Benchmark for Ir3Sn7 (Im-3m)

Volume. In the lab it is 20.45 Å³/atom (diffraction). Calculations give 21.52 Å³/atom with DFT (PBE), 20.23 Å³/atom with DFT-LDA, 20.65 Å³/atom with DFT (PBEsol), 21.57 Å³/atom with SevenNet-l3i5 (machine-learned potential), 20.71 Å³/atom with r2SCAN+rVV10 and 20.95 Å³/atom with DFT (r2SCAN).

Lattice constant a. In the lab it is 9.353 Å (diffraction). Calculations give 9.43 Å with DFT (r2SCAN).